Simulation summary

1. SnGeSiO6 (space group P42nm), (100) surface: r²SCAN E_surf 1.12 J/m2
2. monoclinic As2Ba2S6Zn (space group P21), (001) facet, against: CdTe: r2SCAN+rVV10 IE (semilocal DFT) 6.05 eV, depth of the conduction band minimum below the vacuum level in semilocal DFT 4.02 eV
3. cubic B6Mg3Ni20 (space group Fm-3m), (100) facet, no spin: r²SCAN E_vac − EF 4.56 eV
4. orthorhombic Al3PSe3 (space group Cmc21): r²SCAN density 3.51 g/cm3, energy above the convex hull of competing phases 19 meV atom⁻¹, E_coh per atom 4.02 eV atom⁻¹
5. monoclinic GeIn15S16Te8 (space group Cm): HSEsol ΔHf -0.54 eV atom⁻¹
6. hexagonal NaNbO2 (space group P-6m2): r²SCAN V/N 10.9 Å³ per atom [experimental value: NaNbO2 (P63/mmc): volume 11.01 Å³/atom (diffraction)]
7. tetragonal In3Mn4Pd9 (space group I4/mmm): r²SCAN net magnetic moment μ 0.00 Bohr magnetons per atom
8. orthorhombic CdMg2Se5Zn2 (space group Imm2), (152) facet: r²SCAN E_surf 0.45 J/m2
9. rhombohedral B2CaGeO6 (space group R-3): HSE theoretical bandgap 6.70 eV
10. tetragonal AlGeLaO6Sr (space group P42/mmc): HSE theoretical bandgap 5.18 eV
11. monoclinic Bi2MgTe4 (space group C2/m), neutral magnesium monovacancy, Mg-rich: r2SCAN+rVV10 defect formation energy 2.68 eV
12. rhombohedral AlCa2NbO6 (space group R-3), (11-20) facet: r²SCAN IP 6.74 eV
13. Ta10Mo7S2 (space group I4/mmm): r2SCAN+rVV10 net magnetic moment μ 0.00 Bohr magnetons per atom
14. Mg2SnSiN4 (space group Pc), (100) surface: r2SCAN+rVV10 E_surf 2.10 J/m2
15. monoclinic Br24InLi6Sn8 (space group C2), (100) facet: r²SCAN E_surf 0.04 J/m2
16. rhombohedral Li6Sb3Y (space group R-3m): r²SCAN net magnetic moment μ 0.00 Bohr magnetons per atom
17. trigonal Co2Ga3 (space group P-3m1), (01-11) facet: r²SCAN (remark: on (01−11), O next to Co and Ga, H to Co) r2SCAN dissociative adsorption energy of H2O (adjacent fragments) -0.79 eV
18. tetragonal As2Ca2SSeY2 (space group I4/mmm): r2SCAN+rVV10 density 4.42 g/cm3, energy above the convex hull of competing phases 54 meV atom⁻¹, E_coh per atom 5.19 eV atom⁻¹
19. monoclinic BiFO3S (space group P21/m): r2SCAN+rVV10 conduction-band density of states effective mass 2.13 m0, hole density-of-states effective mass 3.87 m0, smallest vertical gap to the next band up among states near the conduction band edge 0.07 eV, lightest principal electron mass 0.48 m0, m*e along the heaviest axis 2.83 m0, energy of the lowest opposite-spin conduction state above the conduction band minimum 0.00 eV
20. orthorhombic BiCs3S4 (space group Pnma): r2SCAN+rVV10 density 4.17 g/cm3, energy above the convex hull of competing phases 80 meV atom⁻¹, E_coh per atom 3.13 eV atom⁻¹
21. Ni4GaN (space group Cmmm): r²SCAN V/N 10.4 Å³ per atom
22. Nb4C3 (space group Cmmm): r²SCAN density 7.69 g/cm3, energy above the convex hull of competing phases 47 meV atom⁻¹, E_coh per atom 7.57 eV atom⁻¹, total density of states (TDOS) at EF 0.39 per eV per atom
23. orthorhombic CaO4RaSi (space group Pnma): r²SCAN ΔHf -3.21 eV atom⁻¹
24. cubic Ga2Mo3O12 (space group Ia-3d): r2SCAN+U theoretical direct gap Eg^dir 3.98 eV